Crystal & Symmetry & System & experiment & Theory & Remark & Result \\
\hline
PbSiO$_3$ & Pm$\bar{3}$m, #221 & point defect F$_\text{O}$, 1 of 24 replaced & - & PBE+D3(BJ) & doubtful & total spin moment m$_s$ of the cell 0.388 μ_B; max. atomic spin moment m$_s$ 0.032 μ_B \\
Sc$_3$GaBAl$_3$N$_8$ & Pm, #6 & - & - & PET-OMat-S (machine-learned potential) & doubtful: the cell and its end members may not have kept one structure & mixing energy relative to Sc$_3$Ga$_2$Al$_3$N$_8$ and Sc$_3$B$_2$Al$_3$N$_8$ in the Pm structure 32.81 meV atom⁻¹ \\
Fe$_2$Ni (10$\bar{1}$0) & P$\bar{3}$m1, #164 & 10.5 Å thick & - & PBE & - & average nearest-neighbor distance 2.400 angstrom; z$_{max}$ − z$_{min}$ of the slab's atomic positions 9.067 angstrom; min. internuclear distance 2.323 angstrom \\
AlSe & C2/m, #12 & two-dimensional crystal, number of layers: 1 & - & r2SCAN+D3(BJ) & - & electron band mass 0.35 mₑ \\
VSeTe & P$\bar{3}$m1, #164 & two-dimensional crystal, number of layers: 1 & - & PBE+D3(BJ) & doubtful: the gap is so narrow that the bands may be crossed or inverted & theoretical bandgap 0.13 eV \\
GeSb$_2$Te$_4$ (10$\bar{1}$1) & R$\bar{3}$m, #166 & 11.0 Å thick & - & PBE & - & DOS within ~0.2 eV of E$_F$ 0.496 states/eV per atom \\
SnSiO4 & P2 & neutral Sn vacancy (site 1 of 2), 36-atom cell & - & PBEsol & - & average outward displacement of the defect's nearest neighbors -0.314 angstrom; maximum change in position of a host atom 0.983 angstrom \\
pyrochlore La$_2$Zr$_2$O$_7$ & - & - & formation enthalpy = -4102 kJ/mol, or -3.865 eV/atom (powder, 298 K, high-temperature oxide melt drop solution calorimetry) & PBE & doubtful: it includes the strain energy of another functional's geometry & formation enthalpy -3.48 eV atom⁻¹ \\
Pd2SiGe & P21 & (001) surface, 16.1 Å film & - & PBE & - & theoretical bandgap 0.00 eV \\
NbCrN & P4/nmm & - & - & LDA & - & DOS within ~0.2 eV of E$_F$ 0.384 states/eV per atom \\
alpha-cristobalite-like CO2 & P41212 & - & - & HSE06@PBE & - & theoretical lowest direct band-gap energy E$_{dir}$ 9.147 eV \\
Al4P2AsSb & Cm & (010) surface, 4.1 Å film & - & HSE06 & - & theoretical bandgap 2.68 eV \\
B2 ScAg & Pm-3m & (110) surface, 14.4 Å film & - & r2SCAN+rVV10 & doubtful: it includes the strain energy of another functional's geometry & surface formation energy 1.42 J/m2 \\
BaSr4Ta2Nb2O15 & P3m1 & - & - & vdW-DF & doubtful: it includes the strain energy of another functional's geometry & mixing energy relative to Ba$_5$Ta$_2$Nb$_2$O$_{15}$ and Sr$_5$Ta$_2$Nb$_2$O$_{15}$ in the P$\bar{3}$m1 structure -2.253 meV atom⁻¹ \\
In$_4$AsPO$_{10}$ & P1, #1 & neutral point defect V$_\text{O}$ (site 6 of 10), 32-atom host supercell, chemical potentials taken from the elemental phases & - & r2SCAN+D4 & - & energy of formation 4.74 eV \\
Cs (0001) & P6$_3$/mmc, #194 & 13.2 Å thick & - & CHGNet 0.3.0 (machine-learned potential) & - & surface formation energy 0.01 J/m2 \\
Ir$_4$ZnAlB$_4$ (110) & C2/m, #12 & 11.3 Å thick & - & PBEsol & - & surface formation energy 2.69 J/m2 \\
Cd$_2$ZnSeTe$_2$ & Imm2, #44 & - & - & PET-OMat-S (machine-learned potential) & - & lowest optical phonon frequency at Γ (imaginary shown as negative) 35.73 1/cm \\
Pt3Te2Se4 & - & sheet & - & rev-vdW-DF2 & - & valence band maximum below the vacuum level 5.29 eV \\
zincblende Si$_{0.5}$Ge$_{0.5}$ (110) & - & 4.0-Å-thick slab passivated with hydrogen & - & PBE & - & z$_{max}$ − z$_{min}$ of the non-H nuclei in the slab 1.927 angstrom; d$_{min}$ (non-H atoms only) 2.404 angstrom \\
Hf2S2SeTe & P3m1 & Lu substituting for Hf (6-fold site), 1 in 8 & - & r2SCAN+D3(BJ) & - & a 3.747 angstrom; lattice parameter c 12.35 angstrom; mean dopant–neighbour distance over the 6 closest atoms 2.697 angstrom; lattice volume change on a per-atom basis -0.258 % \\
zincblende Sn$_{0.5}$Ge$_{0.5}$ & - & point defect As$_\text{Ge}$, 12.5% As doping & - & PBE & doubtful & DOS within ~0.4 eV of E$_F$ 0.172 states/eV per atom \\
Ge$_2$CO$_2$ & I$\bar{4}$m2, #119 & two-dimensional crystal, 3-layer slab & - & HSE06@PBE & - & EA 5.62 eV \\
Bi$_2$SbTe$_3$ & P3m1, #156 & - & - & HSE06@PBE & - & theoretical energy of the lowest unoccupied state relative to the highest occupied state 0.103 eV \\
TiWNi$_4$ & C2/m, #12 & - & - & PBEsol & - & min. internuclear distance 2.511 angstrom \\
tetragonal HfO$_2$ (100) & - & 10.7 Å thick & bulk HfO2 (phase not stated): smallest direct gap = 5.9 eV & PBE & - & theoretical lowest direct band-gap energy E$_{dir}$ 3.815 eV \\
HgPBr & Cm, #8 & - & - & PBE+D3(BJ) & - & formation enthalpy -0.07 eV atom⁻¹ \\
Au2In3Sn & R-3m & (10-11) surface, 12.0 Å film & - & r²SCAN & - & DOS within ~0.2 eV of E$_F$ 0.363 states/eV per atom \\
Hf$_3$CN$_2$ (001) & Immm, #71 & 4.8 Å thick & - & LDA & - & DOS within ~0.2 eV of E$_F$ 0.472 states/eV per atom \\
LaY3Al8 & P-4m2 & neutral Y vacancy (next to 12 Al and 4 Y), 24-atom cell, from the pure elements & - & PBEsol & doubtful: it includes the strain energy of another functional's geometry & energy of formation 2.52 eV \\
θ-Al$_2$O$_3$ (110) & - & 11.3 Å thick & Al2O3 (phase not stated): mean surface energy = 0.905 J/m² (polycrystal) & rigid-ion Morse (force field) & - & surface formation energy 2.98 J/m2 \\
Ru$_3$RhAl$_4$ & Im$\bar{3}$m, #229 & - & - & r²SCAN & - & DOS within ~0.4 eV of E$_F$ 0.626 states/eV per atom; modulus of rigidity (Hill average) 117.3 GPa; modulus of elasticity (Hill average) 298.8 GPa; mixing energy relative to RhAl and RuAl in the Pm$\bar{3}$m structure -19.89 meV atom⁻¹; Poisson's ratio from the Hill-averaged bulk and shear moduli 0.273; v$_L$ (polycrystal) 6.829 km/s \\